DFT results

At the DFT-PBEsol level, the (010) facet of ordered Hf$_{0.5}$Zr$_{0.5}$O$_2$ [Pc] (5.2 Å thick film) shows an electron affinity (EA) of 3.39 eV.
At the DFT-PBEsol level, the (110) facet of cubic BAs [F-43m] (11.8 Å thick film) shows an electron affinity (EA) of 5.05 eV.
At the DFT-PBE level, the (100) surface of YScAlN3 [C2/m] (9.6 Å film) shows an electron affinity (EA) of 2.38 eV.
At the DFT (LDA) level, a two-dimensional crystal of SnPbBr$_4$ [C2/m] (layer number N = 1) shows an electron affinity (EA) of 4.62 eV.
According to DFT-r2SCAN, a two-dimensional crystal of ordered Sc$_2$Se$_{0.5}$TeS$_{1.5}$ (remark: doubtful) has an electron affinity (EA) of 4.82 eV.
At the revPBE level, the (101) facet of beta-Zn$_2$BaP$_2$ (3.8 Å thick film) shows an electron affinity (EA) of 3.19 eV.
At the r2SCAN+D4 level, the (11-20) facet of ordered Cd$_{0.5}$Hg$_{0.5}$Se [P3m1] (6.6 Å thick film) shows an electron affinity (EA) of 4.32 eV.
According to DFT-r2SCAN, the (010) facet of Cd$_2$MgSeTe$_2$ [Cm] (4.5 Å thick film) has an electron affinity (EA) of 3.27 eV.
According to DFT-PBE, a two-dimensional crystal of GeSb$_2$Te$_4$ (remark: doubtful) has an electron affinity (EA) of 4.63 eV.
According to DFT-PBE, the (110) surface of galena (PbS) [Fm-3m] (12.5 Å film) has an electron affinity (EA) of 3.43 eV. In experiments on PbS (Fm-3m), the electron affinity is 4.6 eV (300 K).
At the PBE0@PBE level, a two-dimensional crystal of ordered In$_{0.5}$Ga$_{0.5}$Se [R3m] (number of layers: 2) (remark: doubtful) shows an electron affinity (EA) of 3.81 eV.
At the PBE0@PBE level, a two-dimensional crystal of BiSbSeTe$_2$ [R3m] (number of layers: 3) (remark: doubtful) shows an electron affinity (EA) of 4.16 eV.
According to DFT-r2SCAN, a two-dimensional crystal of Pt$_2$SnS$_2$Se$_4$ [C2] (layer number N = 1) has an electron affinity (EA) of 4.34 eV.
According to DFT (LDA), the (11-20) surface of GaAlO3 [R-3] (7.3 Å film) has an electron affinity (EA) of 5.08 eV.
According to DFT-PBEsol, the (001) facet of anatase HfO$_2$ (13.1 Å thick film) has an electron affinity (EA) of 2.44 eV. In experiments on HfO2 (phase not stated), the electron affinity is 2.5 eV.
At the DFT (LDA) level, Ge$_\text{Sn}$ (next to 5 S and 1 Se) in a sheet of ordered SnS$_{1.5}$Se$_{0.5}$ (1 out of 12) shows an electron affinity (EA) of 5.41 eV.
According to HSE03, a two-dimensional crystal of PtSe$_2$ has an electron affinity (EA) of 4.22 eV.
According to DFT-PBE, a two-dimensional crystal of ordered Sb$_2$Te$_{1.75}$S$_{1.25}$ (remark: doubtful) has an electron affinity (EA) of 4.31 eV.
At the DFT-PBEsol level, the (110) facet of rock salt PbSe [Fm-3m] (17.4 Å thick film) shows an electron affinity (EA) of 3.99 eV. When PbSe (Fm-3m) is measured, the electron affinity is 4.2 eV.
At the vdW-DF level, the (0001) facet of β-Si$_3$N$_4$ [P6$_3$/m] (4.4 Å thick film) shows an electron affinity (EA) of 4.68 eV. In experiments on Si3N4 (amorphous), the electron affinity is 2.1 eV.
At the DFT (LDA) level, the (11-20) facet of ordered PbS$_{0.5}$Se$_{0.5}$ [P3m1] (8.4 Å thick film) shows an electron affinity (EA) of 3.97 eV.
At the DFT (LDA) level, the (10-10) facet of GaN (8.4 Å thick film) shows an electron affinity (EA) of 4.55 eV. In experiments on it, the electron affinity is 4.06 eV ((10-10) face, scanning tunnelling spectroscopy in vacuum).
At the DFT-PBE level, the (11-20) facet of ordered Sr$_{0.5}$Ca$_{0.5}$S$_{0.5}$Te$_{0.5}$ [R3m] (4.4 Å thick film) shows an electron affinity (EA) of 2.32 eV.
At the r2SCAN+D3(BJ) level, a two-dimensional crystal of ordered MgI$_{1.25}$Br$_{0.75}$ [Cm] (number of layers: 2) shows an electron affinity (EA) of 2.42 eV.
At the HSE06@PBE level, the (100) facet of stishovite (SiO$_2$) [P4$_2$/mnm] (8.5 Å thick film) shows an electron affinity (EA) of 3.52 eV. Measurements on SiO2 (amorphous) find an electron affinity of 0.9 eV (298 K).
According to DFT (LDA), the (11-20) facet of CdSiCTe [R3m] (5.8 Å thick film) has an electron affinity (EA) of 4.75 eV.
According to HSEsol, the (11-20) surface of GeS [R3m] (11.3 Å film) has an electron affinity (EA) of 3.97 eV. In experiments on GeS (Pnma), the electron affinity is 4.11 eV (photoemission ionisation energy minus band gap).
According to DFT-HSE06, As$_\text{Se}$ in a sheet of Sb$_2$SeTe$_2$ (in-plane biaxial strain ε = +1.2%, substitution fraction 1/7) has an electron affinity (EA) of 5.19 eV.
According to DFT-PBEsol, the (11-20) facet of ordered Cd$_{0.5}$Hg$_{0.5}$S [P3m1] (8.3 Å thick film) has an electron affinity (EA) of 4.55 eV.
At the rVV10 level, a two-dimensional crystal of Bi$_4$Sb$_2$STe$_8$ [C2/m] (layer number N = 1) shows an electron affinity (EA) of 4.68 eV.
At the r2SCAN+D3(BJ) level, a two-dimensional crystal of Ga$_2$AlIn$_3$Se$_3$Te$_3$ (remark: doubtful) shows an electron affinity (EA) of 4.20 eV.
According to DFT-PBE, the (110) facet of zinc blende Si$_{0.5}$Ge$_{0.5}$ (H-capped slab of thickness 7.9 Å) has an electron affinity (EA) of 3.35 eV.